Calculated properties

Task: estimate the GGA-PBEsol result for HfNbSn [I4mm].
Answer: computed VBM–CBM gap 0.00 eV

Q: What does optPBE-vdW give for α-titanium?
A: The cell volume per atom is 17.3 A^3/atom.
In the lab, it shows a volume of 17.64 Å³/atom (diffraction).